1T-HfSe₂, under biaxial strain of +1.6% in the (0001) plane, other dimensions fixed by PET-OMAD-S+D3(BJ) (machine-learned potential) (remark: without LO-TO splitting) => highest Γ-point phonon frequency 217 cm-1
BAs [P63/mmc], +1.5% uniaxial strain along [11-20] by vdW-DF (remark: without LO-TO splitting) => highest Γ-point phonon frequency 768 cm-1; vs measured: unstrained BAs (zinc blende, F-43m): highest zone-centre phonon = 698 cm⁻¹ (single crystal, 294 K, Raman spectroscopy)
zirconium telluride ZrTe [P6̄m2, no. 187], (0001)-plane biaxial strain: +1.5% by MACE-MPA-0 (machine-learned potential) (remark: without LO-TO splitting) => highest Γ-point phonon frequency 176 cm-1
rubidium indium gallium selenide Rb₂InGaSe₄ [I4̄2m, no. 121] by GGA-PBEsol (remark: without LO-TO splitting) => highest Γ-point phonon frequency 253 cm-1
magnesium oxide MgO [P4₂/mnm, no. 136] by BLYP (remark: without LO-TO splitting) => highest Γ-point phonon frequency 597 cm-1; vs measured: MgO (rocksalt, Fm-3m): highest zone-centre phonon = 396 cm⁻¹ (single crystal, 300 K, infrared spectroscopic ellipsometry)
RbAu [Pm-3m] by PET-OMAD-S (machine-learned potential) (remark: without LO-TO splitting) => highest Γ-point phonon frequency 73 cm-1
zinc-blende BaS by LDA (remark: without LO-TO splitting) => highest Γ-point phonon frequency 203 cm-1; vs measured: BaS (Fm-3m): highest zone-centre phonon = 150 cm⁻¹ (infrared reflection TO mode)
YI [P-3m1] by vdW-DF-cx (remark: without LO-TO splitting) => highest Γ-point phonon frequency 205 cm-1
Al₂GaN₂As [P3m1, no. 156] by PBE+D3(BJ) (remark: without LO-TO splitting) => highest Γ-point phonon frequency 621 cm-1
CaSnO₂S [P4/mmm, no. 123] by MACE-MPA-0 (machine-learned potential) (remark: without LO-TO splitting) => highest Γ-point phonon frequency 653 cm-1
indium gallium nitride InGaN₂ [P4̄m2, no. 115], (001)-plane biaxial strain: -3% by GGA-PBEsol (remark: without LO-TO splitting) => highest Γ-point phonon frequency 647 cm-1
Al₂AsP [R3m, no. 160] by MACE-MPA-0+D3(BJ) (machine-learned potential) (remark: without LO-TO splitting) => highest Γ-point phonon frequency 412 cm-1